Simulation summary

With r2SCAN+D3(BJ)-ATM, we obtain for a free-standing 2D crystal of monoclinic Sn$_4$Se$_5$S$_3$ [#8] (3-layer slab) a calculated minimum direct band gap of 1.153 eV. With HSE06@PBE, we obtain for AlTaO4 [Pbcn] a calculated minimum direct band gap of 5.348 eV. With HSE06@PBE, we obtain for a tetragonal Li$_4$PH(001) slab [#88] (d$_{slab}$ = 15.1 Å) a calculated minimum direct band gap of 2.242 eV. Calculations on a free-standing 2D crystal of monoclinic BiNbS$_2$Se$_2$ [#6] (1L) with hybrid DFT (HSE06) (remark: doubtful: the step to a band edge, which was taken from another method's bands, may not hold here) yield a calculated minimum direct band gap of 0.770 eV. With HSE03, we obtain for a free-standing 2D crystal of orthorhombic boron nitride (BN) [#42] (3-layer slab) a calculated minimum direct band gap of 5.297 eV. Experimentally, BN (hexagonal layered, P63/mmc) has a smallest direct gap of 6.36 eV (film, 300 K, photocurrent excitation spectroscopy). With PBE+D3(BJ), we obtain for a trigonal CdZn$_2$Se$_3$(11$\bar{2}$0) slab [#156] (d$_{slab}$ = 8.3 Å) a calculated minimum direct band gap of 1.629 eV. Calculations on a chalcopyrite AISe(110) slab [#122] (d$_{slab}$ = 8.8 Å) with PBE+D3(BJ) yield a calculated minimum direct band gap of 1.032 eV. Experiment gives bulk AgInSe2 (I-42d) a band gap of 1.18 eV. Calculations on a free-standing 2D crystal of monoclinic BiSbTe$_3$ [#11] (1L) with PBEsol+D3(BJ) yield a calculated minimum direct band gap of 1.082 eV. With RPBE, we obtain for a hexagonal trisodium antimonide(10$\bar{1}$1) slab (d$_{slab}$ = 8.3 Å) a calculated minimum direct band gap of 0.407 eV. As measured, Na3Sb (hexagonal, Na3As type, P63/mmc) has a band gap of 1.1 eV (n-type). With PW91, we obtain for NaCl-type silver monochloride a calculated minimum direct band gap of 3.112 eV. In the lab, it shows a smallest direct gap of 5.15 eV. Calculations on a cubic mercury(II) telluride(110) slab [#216] (d$_{slab}$ = 6.9 Å) with DFT-PBE yield a calculated minimum direct band gap of 0.916 eV. Experimentally, bulk HgTe (zincblende, F-43m) has a band gap of 0.0 eV (298 K, zero-gap, direct). With HSE06@PBE, we obtain for monoclinic InGaO3 [C2/m] a calculated minimum direct band gap of 3.153 eV. Measurements on it find a band gap of 3.3 eV (β-Ga2O3 type, approximate).